First-principles data

r2SCAN run on Ga2GeS [I-42d] finished: hole effective mass in the ab plane = 0.77 m₀, mh* along c = 0.71 m₀
r2SCAN run on orthorhombic In4NiPr [Cmcm] finished: dNN(Ni–In) = 2.53 angstrom, In–In nearest-neighbor distance = 2.91 angstrom, dNN(Pr–In) = 3.25 angstrom
r2SCAN run on orthorhombic B6Nb3V2 [Cmmm] finished: mean Bader atomic volume of niobium = 12.1 Å³, mean Bader atomic volume of vanadium = 9.6 Å³, mean Bader atomic volume of boron = 9.1 Å³
r2SCAN run on Y4RhAl3 [Pmm2] finished: Drude plasma energy ħΩ_p = 2.91 eV, √⟨v_F²⟩ = 3.25 ×10⁵ m/s, ρ0 × λ = 20.2 ×10⁻¹⁶ Ω m², minimum plasma frequency = 1.58 eV, maximum plasma energy ħω_p = 3.85 eV, resistivity × MFP along the best axis = 12.2 ×10⁻¹⁶ Ω m²
r2SCAN run on orthorhombic Al7LaNi5 [Imm2] finished: Drude plasma energy ħΩ_p = 2.30 eV, √⟨v_F²⟩ = 3.05 ×10⁵ m/s, ρ0 × λ = 32.9 ×10⁻¹⁶ Ω m², minimum plasma frequency = 1.75 eV, maximum plasma energy ħω_p = 3.06 eV, resistivity × MFP along the best axis = 20.8 ×10⁻¹⁶ Ω m²
r2SCAN run on trigonal MgO6Ru2 [P321] finished: number of electrons in occupied 4d states per Ru atom = 5.6, occupied Ru 4d band center relative to the Fermi level = -4.56 eV, number of electrons in occupied 2p states per O atom = 4.9, occupied O 2p band center relative to the Fermi level = -3.96 eV
r2SCAN run on La2HfPt4Ge3 [P-4m2] finished: volume = 20.2 Å^3/atom
r2SCAN+rVV10 run on NpS3 [P21/m] finished: saturation magnetization = 0.37 T, Fermi-level spin polarization = 100 %
r2SCAN+U+rVV10 run on CsCaTiBr6 [C2] finished: magnetization M = 0.11 Bohr magnetons per atom
r2SCAN run on BaCaLa2In4 [R-3m] finished: DOS(EF) = 0.62 per eV per atom
r2SCAN+U run on monoclinic O12Pu4Sr [C2/m] finished: saturation magnetization = 0.41 T
r2SCAN run on monoclinic Pd2Sc2Si [C2/c] finished: imaginary part of the dielectric constant due to interband transitions at 3 eV = 10, imaginary part of the dielectric constant due to interband transitions at 5 eV = 9.1
r2SCAN run on hexagonal AgAl [P-6m2] finished: volume = 16.4 Å^3/atom; vs experiment: AgAl (R-3m): volume = 17.18 Å³/atom (diffraction)
HSE06 run on La2Se3 [Pnma] finished: calculated direct gap Eg^dir = 1.13 eV, calculated energy gap including spin-orbit interaction = 1.07 eV; vs experiment: La2Se3 (I-43d): band gap = 2.3 eV
r2SCAN run on monoclinic AgCoLa2 [P21/m] finished: elastic constant C46 = -2.7 GPa
r2SCAN run on rhombohedral Au2Ba2Zn15 [R-3m] finished: DOS(EF) = 0.40 per eV per atom
r2SCAN+rVV10 run on triclinic C9H7BrO2 [P1] finished: mean Bader atomic volume of carbon = 8.7 Å³, mean Bader atomic volume of hydrogen = 5.8 Å³, mean Bader atomic volume of oxygen = 17.8 Å³, mean Bader atomic volume of bromine = 32.8 Å³
r2SCAN run on orthorhombic O9Ta2Zn4 [Pbcn] finished: electron effective mass along [010] = 0.51 m₀, electron effective mass along [100] = 0.52 m₀, electron effective mass along c = 0.92 m₀
r2SCAN run on Sc2Zn3Ge [Pmm2] finished: DOS(EF) = 0.58 per eV per atom
r2SCAN+rVV10 run on trigonal BiBr6CsHg [P312] finished: magnitude of CQ(Bi) = 10.2 MHz, highest ν_NQR(Bi) = 1.70 MHz, zz component of the Br electric-field-gradient tensor in its principal axis system = -20.8 ×10²¹ V/m², EFG asymmetry parameter η at the Br site = 0.52, magnitude of CQ(Br) = 155 MHz, highest ν_NQR(Br) = 81.0 MHz
r2SCAN+rVV10 run on trigonal Ag6Fr4S5 [P31m] finished: number of electrons in occupied 4d states per Ag atom = 9.8, centroid of the occupied Ag 4d PDOS (E_VBM = 0) = -3.46 eV, number of electrons in occupied 3p states per S atom = 5.0, centroid of the occupied S 3p PDOS (E_VBM = 0) = -1.76 eV
r2SCAN run on monoclinic Pt2TiZn3 [C2/m] finished: unscreened Drude plasma frequency ħω_p = 3.07 eV, minimum unscreened plasma energy over polarizations = 1.80 eV, lowest volume plasmon energy Ep = 13.13 eV, solar-weighted absorptance of an optically thick sample = 43 %, visible transmittance T_vis at a film thickness of 10 nm = 17 %, bandwidth of hyperbolic dispersion = 0.00 eV
r2SCAN run on tetragonal AsLa4Sn2 [I-42d] finished: mean Bader atomic volume of lanthanum = 25.9 Å³, mean Bader atomic volume of tin = 42.6 Å³, mean Bader atomic volume of arsenic = 36.2 Å³
r2SCAN run on K3Mo2O7Br [P63/mmc] finished: number of electrons in occupied 3p states per K atom = 6.0, centroid of the occupied K 3p PDOS (E_VBM = 0) = -11.47 eV, number of electrons in occupied 4d states per Mo atom = 3.5, centroid of the occupied Mo 4d PDOS (E_VBM = 0) = -4.04 eV, number of electrons in occupied 2p states per O atom = 4.8, centroid of the occupied O 2p PDOS (E_VBM = 0) = -2.42 eV
r2SCAN run on orthorhombic BiIn4Mg [Cmcm] finished: bandwidth of hyperbolic dispersion = 0.00 eV, mean imaginary part of the interband dielectric function from 800 to 2500 nm = 94
r2SCAN+U shifted to the HSE06 gap run on Rb3Ce(PO4)2 [P-3m1] finished: direct absorption onset at α = 1 μm⁻¹ = 5.94 eV, calculated optical absorption onset relative to Eg = 1.37 eV, direct absorption onset at α = 10 μm⁻¹ = 7.83 eV, α_direct at λ = 589 nm = 0.00 per μm, ideal solar cell efficiency η (thickness L = 0.5 μm, direct absorption) = 0.0 %
r2SCAN+rVV10 run on PmGdO2I2 [P4mm] finished: electron effective mass along c = 39 m₀
HSE06 run on tetragonal Br2EuH2Sr [P4mm] finished: calculated band-gap energy = 2.79 eV
r2SCAN run on orthorhombic PdPtRhZr [Pmmm] finished: optical reflectivity R at 450 nm = 60 %, optical reflectivity R at 550 nm = 58 %, optical reflectivity R at 633 nm = 56 %, optical reflectivity R at 650 nm = 56 %
r2SCAN run on tetragonal BIr2Rh4Sc2 [I4/mmm] finished: unscreened Drude plasma frequency ħω_p = 5.33 eV, minimum unscreened plasma energy over polarizations = 5.21 eV, lowest volume plasmon energy Ep = 20.85 eV, solar-weighted absorptance of an optically thick sample = 40 %, visible transmittance T_vis at a film thickness of 10 nm = 23 %, bandwidth of hyperbolic dispersion = 0.00 eV
r2SCAN+rVV10 run on Ca2Ga2O2Se3 [P-3m1] finished: number of electrons in occupied 4p states per Se atom = 4.7, centroid of the occupied Se 4p PDOS (E_VBM = 0) = -3.35 eV
r2SCAN run on monoclinic Cu2Pd8V [C2/m] finished: DOS(EF) = 0.80 per eV per atom